First-principles data

compound & space group & case & method & remark & result & experiment \\
\hline
zinc-blende HgSe & - & - & MS2 & without LO-TO splitting & highest zone-center phonon 113 cm-1 & highest zone-centre phonon 133 cm⁻¹ (90 K, Raman scattering) \\
Pb2NbO2(SeO3)2Cl & P21 & on the r2SCAN structure & G0W0 from r²SCAN, plus r²SCAN's shift by spin-orbit coupling & - & calculated least direct gap 4.48 eV & - \\
alpha-MoSi2 & - & - & optB86b-vdW & - & lattice constant a 3.213 Å; lattice constant c 7.864 Å & a = 3.2, c = 7.8 Å (tetragonal) \\
kieserite-type FeSO4·H2O & - & - & revTPSS & - & spin moment of Fe 3.37 μB & - \\
Na2W2O7 & Cmce & - & B3LYP & of the electrons alone, at long wavelengths & refractive index 1.71; birefringence 0.174 & - \\
rock-salt SrO & Fm-3m & - & r²SCANh & - & TO phonon at Γ 218 cm⁻¹ & zone-centre TO phonon 227 cm⁻¹ \\
hexagonal CrSi2 & - & - & B3LYP & - & formation energy 0.20 eV/atom & formation enthalpy -100.4 kJ/mol (C40, 298 K) \\
rock-salt LiBr & - & - & AM05 & - & TO phonon at Γ 157 cm⁻¹ & zone-centre TO phonon 170.9 cm⁻¹ (300 K) \\
rock-salt SrS & Fm-3m & - & r²SCAN+D4 & - & highest phonon at Γ with LO-TO splitting 291 cm⁻¹; LO phonon at Γ 291 cm⁻¹ & zone-centre LO phonon 282 cm⁻¹ \\
chalcopyrite-type ZnGeP2 & - & - & DFT (PBEsol) & - & formation energy -0.21 eV/atom & formation enthalpy -96.7 kJ/mol \\
alpha-Sn & - & - & r²SCAN+D4 & without LO-TO splitting & highest zone-center phonon 191 cm-1 & Sn (alpha (diamond cubic), Fd-3m): highest zone-centre phonon 196.7 cm⁻¹ (film, 300 K, Raman mapping) \\
C14 Mn2Hf & P6_3/mmc & - & MS2 & - & lattice constant a 4.916 Å; lattice constant c 8.192 Å & a = 4.995, c = 8.213 Å (diffraction) \\
Eu2O6S & C2/c & - & HSE06+D3 & - & calculated least direct gap 3.10 eV & - \\
CoSb3 & Im-3 & - & HSE06 hybrid DFT & - & calculated least direct gap 0.79 eV & band gap 0.23 eV (skutterudite) \\
Ni2YB2C & I4/mmm & - & r²SCAN0 & - & Debye temperature 547 K & Debye temperature 490 K (calorimetric, specific heat) \\
SrN2O6 & Pa-3 & - & r2SCAN meta-GGA & - & isotropic shear modulus 14.0 GPa; isotropic Young's modulus 37.2 GPa; isotropic Poisson's ratio 0.333; elastic constant C11 48.5 GPa; elastic constant C12 31.5 GPa; elastic constant C13 31.5 GPa & shear modulus 11.5 GPa (293 K, Hill average of single-crystal elastic constants), Young's modulus 30.9 GPa (293 K, Hill average of single-crystal elastic constants), Poisson's ratio 0.302 (298 K, Hill average of single-crystal elastic constants), C11 42.55 GPa (cubic, single crystal, 293 K), C12 29.21 GPa (cubic, single crystal, 293 K) \\
scheelite-type SrMoO4 & I41/a & - & r2SCAN meta-GGA & - & formation energy -2.76 eV/atom & formation enthalpy -370 kcal/mol (298 K) \\
C15 Rh2Y & - & - & PBE0 & - & formation energy -0.87 eV/atom & formation enthalpy -196.2 kJ/mol (powder, direct synthesis calorimetry at 1473 K) \\
beta-MoMgO4 & C2/m & - & HSE06 hybrid DFT & - & formation energy -2.32 eV/atom & formation enthalpy -1400.8 kJ/mol (298 K) \\
rock-salt KF & - & - & optB86b-vdW & - & lattice constant a 5.324 Å & a = 5.35 Å (experimental value quoted from Bührer) \\
orthorhombic perovskite NbAgO3 & Pbcm & - & B3LYP & - & calculated least direct gap 3.88 eV & optical gap 2.8 eV (roughly, at an unstated temperature, by optical absorption, on a polycrystal) \\
alpha-Mo3Bi2O12 & - & - & r²SCANh & - & electronic permittivity 4.73 & - \\
Cr2Ca3Si3O12 garnet & - & - & optB88-vdW & - & spin moment of Cr 2.40 μB & - \\
GdAg2 & I4/mmm & - & vdW-DF2 & - & spin moment of Gd 6.93 μB & - \\
NH6AsO4 & I-42d & - & B3LYP & of the electrons alone, at long wavelengths & refractive index 1.53; birefringence 0.0762 & refractive index 1.5217 (tetragonal, at 589 nm, along c) \\
Heusler Pd2TiSn & Fm-3m & - & r2SCAN meta-GGA & - & cohesive energy 4.62 eV per atom & - \\
Sr(OH)2 & Pnma & - & HSE06 hybrid DFT & - & volume 11.9 Å³/atom & - \\
Th2S3 & Pnma & - & r²SCAN+rVV10 & - & volume 23.2 Å³/atom & volume 23.61 Å³/atom (diffraction) \\
Ca5B3O9F & Cm & - & HSEsol & - & lattice constant a 8.067 Å; lattice constant b 15.931 Å; lattice constant c 3.506 Å; cell angle β 100.72 degrees & a = 8.129, b = 16.051, c = 3.539 Å (diffraction structure determination, on the paper's own axes) \\
tetragonal LuLiF4 & - & - & PBE0 & - & calculated band gap 10.74 eV & band gap 11.0 eV (scheelite) \\
ThSi & Pnma & - & SCAN & - & volume 24.1 Å³/atom & volume 24.08 Å³/atom (diffraction) \\
Ba6BiB3S12 & P21/c & - & optB88-vdW & - & lattice constant a 12.934 Å; lattice constant b 21.164 Å; lattice constant c 8.392 Å; cell angle β 101.59 degrees & - \\